{"compound": "magnesium antimonide", "space_group": "P3̄m1, No. 164", "observed": "band gap 0.82 eV (hexagonal), density 4.088 g/cm³ (α)", "method": "HSE06", "calculated minimum direct band gap [eV]": 1.76, "calculated band gap including spin-orbit coupling [eV]": 0.46, "crystal density [g/cm³]": 4.02, "ΔE vs. competing phases [meV/atom]": 12}
{"compound": "Bi₂Si₂O₇", "space_group": "P2₁/c, No. 14", "method": "HSE06", "calculated minimum direct band gap [eV]": 3.96, "calculated band gap including spin-orbit coupling [eV]": 3.48}
{"compound": "In₅CuS₈", "space_group": "P4̄2m, No. 111", "observed": "In5CuS8 (alloy, Fd-3m): smallest direct gap 1.62 eV (300 K, photoresponse edge of a surface barrier), band gap 1.35 eV (0 K, intrinsic resistivity and Hall effect)", "method": "HSE06", "calculated minimum direct band gap [eV]": 1.54, "calculated band gap including spin-orbit coupling [eV]": 1.52}
{"compound": "FeLi₂I₄", "space_group": "Pnma, No. 62", "method": "HSE06", "calculated minimum direct band gap [eV]": 3.16}